FeIr₃Al₂ (P4/mmm, tetragonal) by r2SCAN → magnetic moment 0.7 μB per atom
Ni₂Ir (Cmcm, orthorhombic) by r2SCAN → 400–700 nm absorption cross section per volume of a sphere in water in the small-particle limit 9.6 μm²/μm³, 700–1350 nm absorption cross section per volume of a sphere in water in the small-particle limit 2.5 μm²/μm³
La4Pd5Pt2 (P2/m) by r2SCAN → K_0 97 GPa
BaNiUS4 (P-1) by r2SCAN → U 5f-band center vs. VBM (occupied states) -0.95 eV, per-atom electron population of the occupied S(3p) states 4.7, S 3p-band center vs. VBM (occupied states) -3.06 eV
Ti₄GaC₂As (P-6m2, hexagonal) by r2SCAN → K_0 159 GPa
BaCa2Au4 (Immm) by r2SCAN → minimum Au–Au interatomic distance 2.86 Å, nearest-neighbour Ca–Au distance 3.03 Å, nearest-neighbour Ba–Au distance 3.39 Å
K₂CePuO₄ (P2/m, monoclinic) by r²SCAN+U → per-atom electron population of the occupied Pu(6d) states 1.2, Pu 6d-band center vs. VBM (occupied states) -4.55 eV, per-atom electron population of the occupied Pu(5f) states 5.2, Pu 5f-band center vs. VBM (occupied states) -1.19 eV, per-atom electron population of the occupied O(2p) states 4.9, O 2p-band center vs. VBM (occupied states) -4.11 eV
K3HPo (Pm-3m) by r²SCAN+rVV10 → electron DOS effective mass 0.46 m_0, effective density of states for electrons at T = 300 K 8e+18 per cm³, energy separation between the two lowest conduction bands 0.52 eV, effective mass (holes) 1.3 m_0, m_dh* 4.5 m_0, hole effective density of states (Nv) at 300 K 2.4e+20 per cm³
La₂In₈Ga (P4/mmm, tetragonal) by r2SCAN → absorptive part of the interband relative permittivity at 0.5 eV 124, absorptive part of the interband relative permittivity at 0.75 eV 74, absorptive part of the interband relative permittivity at 1 eV 56, absorptive part of the interband relative permittivity at 1.25 eV 41, absorptive part of the interband relative permittivity at 1.5 eV 32, absorptive part of the interband relative permittivity at 2 eV 20
Sr₃Ga₃Al (C2/m, monoclinic) by r2SCAN → principal EFG component V_zz at the Al site -0.43 ×10²¹ V/m², EFG asymmetry parameter η at the Al site 0.63, unsigned quadrupole coupling constant (QCC) of Al 1.51 MHz, highest NQR transition frequency for Al 0.426 MHz
C₁₂H₂₀CoN₆O₈S₂ (C2/m, monoclinic) by r²SCAN+rVV10 → net magnetization 0.070 T
TaRu₆Ga₅ (Cmmm, orthorhombic) by r2SCAN → Fermi-level DOS including spin-orbit effects 0.66 per eV per atom
HgMn₄Br₈ (R-3m, rhombohedral) by r²SCAN+U+rVV10 → hole effective density of states (Nv) at 300 K 1e+20 per cm³, splitting between the top valence band and the next same-spin band 0.67 eV, absolute energy difference between the majority- and minority-spin VBMs 0.17 eV
Sr₅Ge₄ (C2/m, monoclinic) by r2SCAN → average volume per atom 30 Å³ per atom
RbBaMnO₄ (Pnma, orthorhombic) by r²SCAN+U → nearest-neighbour Mn–O distance 1.69 Å, nearest-neighbour Ba–O distance 2.72 Å, nearest-neighbour Rb–O distance 2.87 Å
Pb2CdUO6 (P21/c) by r²SCAN shifted to the HSE06 gap → refractive index n (λ → ∞) 2.27, ion-clamped dielectric constant 5.17, refractive index at 589 nm 2.36, birefringence in the long-wavelength limit 0.073, optical anisotropy Δn (589 nm) 0.080, reciprocal dispersive power 20
Li₂AgZrF₈ (I-4, tetragonal) by HSE06 → calculated E_g^dir 2.70 eV
BiB3O6 (Pca21) by r²SCAN shifted to the HSE06 gap → refractive index n (λ → ∞) 2.00, ion-clamped dielectric constant 4.00, refractive index at 589 nm 2.04, birefringence in the long-wavelength limit 0.024, optical anisotropy Δn (589 nm) 0.027, reciprocal dispersive power 39 [experimental value: BiB3O6 (C2): refractive index = 1.7806 (at 589 nm, least principal value); BiB3O6 (monoclinic, C2): electronic permittivity = 3.3 (single crystal, along c, 300 K, polarized IR reflectivity)]
Ba₂AuZn (R3m, rhombohedral) by r²SCAN+rVV10 → elastic stiffness constant C11 37.8 GPa, elastic stiffness constant C12 25.6 GPa, elastic stiffness constant C13 8.4 GPa, elastic stiffness constant C33 18.7 GPa, elastic stiffness constant C44 3.9 GPa, elastic stiffness constant C14 1.8 GPa
C26H42N4 (P-1) by r²SCAN+rVV10 → energy above the convex hull 138 meV atom⁻¹, crystal binding energy relative to isolated atoms 4.49 eV/atom, density 1.23 g/cm3
Pd₂IrS₂ (Ibam, orthorhombic) by r2SCAN → nearest-neighbour Pd–S distance 2.31 Å, nearest-neighbour Ir–S distance 2.34 Å
La4SnSe2S (Imma) by r²SCAN+rVV10 → absorptive part of the interband relative permittivity at 0.5 eV 25, absorptive part of the interband relative permittivity at 0.75 eV 10, absorptive part of the interband relative permittivity at 1 eV 6.3, absorptive part of the interband relative permittivity at 1.25 eV 5.3, absorptive part of the interband relative permittivity at 1.5 eV 7.2, absorptive part of the interband relative permittivity at 2 eV 7.9
ZrNb₂N (P4/nmm, tetragonal) by r2SCAN → absorptive part of the interband relative permittivity at 0.5 eV 82, absorptive part of the interband relative permittivity at 0.75 eV 53, absorptive part of the interband relative permittivity at 1 eV 53, absorptive part of the interband relative permittivity at 1.25 eV 48, absorptive part of the interband relative permittivity at 1.5 eV 28, absorptive part of the interband relative permittivity at 2 eV 18
Ba₂Ca₂As₂O (I4/mmm, tetragonal) by r²SCAN+rVV10 → K_0 52 GPa
ScCm₂TaO₇ (Imma, orthorhombic) by r2SCAN → splitting between the top valence band and the next same-spin band 0.23 eV
delafossite AgCrO2 (R-3m) by r²SCAN+U → elastic stiffness constant C11 263 GPa, elastic stiffness constant C12 80.9 GPa, elastic stiffness constant C13 99.9 GPa, elastic stiffness constant C33 412 GPa, elastic stiffness constant C44 15.5 GPa, elastic stiffness constant C14 -1.0 GPa
Sb (antimony) (Cmce, orthorhombic) by r²SCAN+rVV10 → 450 nm reflectance 59 %, 550 nm reflectance 59 %, 633 nm reflectance 58 %, 650 nm reflectance 58 %
Ta₂NiSi (Amm2, orthorhombic) by r2SCAN → 400–700 nm absorption cross section per volume of a sphere in water in the small-particle limit 13 μm²/μm³, 700–1350 nm absorption cross section per volume of a sphere in water in the small-particle limit 5.5 μm²/μm³
C₁₂H₁₉NNiSi (P-1, triclinic) by r²SCAN+rVV10 → elastic stiffness constant C24 1.9 GPa, elastic stiffness constant C25 -0.5 GPa, elastic stiffness constant C26 -1.5 GPa, elastic stiffness constant C34 -0.3 GPa, elastic stiffness constant C35 0.7 GPa, elastic stiffness constant C36 0.1 GPa
ScNiRhPt (Pmmm, orthorhombic) by r2SCAN → mean Bader effective charge Q_B of Sc 1.62 e, mean Bader effective charge Q_B of Ni -0.01 e, mean Bader effective charge Q_B of Rh -0.59 e, mean Bader effective charge Q_B of Pt -1.02 e
Nb₈V₂W (C2/m, monoclinic) by r2SCAN → Fermi-level DOS including spin-orbit effects 1.06 per eV per atom, atomization energy per atom with SOC 6.13 eV/atom
C23H13Cl2NO (P-1) by r²SCAN+rVV10 → heat of formation 0.0 eV/atom